Q: What does r2SCAN+D3(BJ) give for the (11-20) surface of KMgSbCl6 in P312 (13.4 Å film)?
A: The electron affinity is 3.4 eV.

Task: estimate the optB88-vdW result for W substituting for Ti in TiS in P-6m2 (1 in 18).
Answer: density of states within about 0.4 eV of the Fermi level 0.400 states/eV per atom

Task: estimate the PBEsol result for a lanthanum-for-vanadium substitution (La_V) in A15 V3Au (1-in-24 replacement).
Answer: substitution energy 2.4 eV

Task: estimate the r2SCAN+D3(BJ)-ATM result for a sulfur-for-selenium substitution (S_Se) (next to 1 Mo and 2 Ti) in a sheet of Mo1 Se8 Ti2 Zr1 (1-in-16 replacement).
Answer: density of states within about 0.4 eV of the Fermi level 0.270 states/eV per atom, spin polarisation near the Fermi level 53.83 %, net spin moment of the cell 4.235 μB and largest spin moment on one atom 1.634 μB

Task: estimate the LDA result for a 2D sheet of ordered HfS1.5Se0.5 in Pm (number of layers: 2) (remark: doubtful).
Answer: mean electron mass 0.39 electron masses

Task: estimate the PBEsol result for Ag1 P1 S4 Zn1 in I-4.
Answer: volume 21 Å³ per atom
Experiment gives Ag1 P1 S4 Zn1 (Pna21) a volume of 20.59 Å³/atom (diffraction).

Q: What does PBEsol give for a (100)-oriented surface of Al1 Ga2 Zr1 in I-4m2 (t_film = 5.8 Å)?
A: The surface energy is 1.8 J/m².

Task: estimate the PBEsol result for a (101)-oriented surface of Mg1 Rh5 Zr4 in P4/mmm (t_film = 12.7 Å).
Answer: work function 3.7 eV

Task: estimate the r2SCAN result for SrAgBi in Pnma (remark: doubtful: it includes the strain energy of another functional's geometry).
Answer: energy of formation -0.7 eV per atom

Q: What does optB88-vdW give for a (001)-oriented surface of Al1 Hf8 in I4/mmm (t_film = 6.4 Å)?
A: The work function is 3.4 eV.

Task: estimate the r2SCAN result for a hafnium-for-scandium substitution (Hf_Sc) (site 2 of 4) in In2 Sc9 Zr1 in P4/mmm (dopant: Hf, 5.56%).
Answer: lattice constant a 4.519 Å, lattice constant c 13.78 Å, mean distance from the doped site to its 12 nearest neighbours 3.169 Å and change in volume per atom -0.512 %

Task: estimate the HISS result for the (001) surface of YZr5Zn6 in Immm (7.1 Å film).
Answer: calculated band gap 0.0 eV

Task: estimate the r2SCAN result for Cl3 Tl1 Zn1 in Cc.
Answer: calculated widest gap near the Fermi level 4.664 eV and calculated gap between filled and empty levels 4.664 eV

Task: estimate the LDA result for Sn6GeSi5 in Pm.
Answer: density of states within about 0.4 eV of the Fermi level 0.077 states/eV per atom

Q: What does PBEsol give for V8Mo4Cr in C2/m?
A: The density of states within about 0.4 eV of the Fermi level is 1.048 states/eV per atom, the shear modulus (Hill average) is 57.87 GPa, the Young's modulus (Hill average) is 160.1 GPa, the Poisson's ratio (Hill average) is 0.383, the longitudinal speed of sound in a polycrystal is 6.179 km/s and the transverse speed of sound in a polycrystal is 2.690 km/s.

Q: What does r2SCAN+rVV10 give for the (11-20) surface of CsCoF3 in P63/mmc (6.2 Å film)?
A: The electron affinity is 2.7 eV.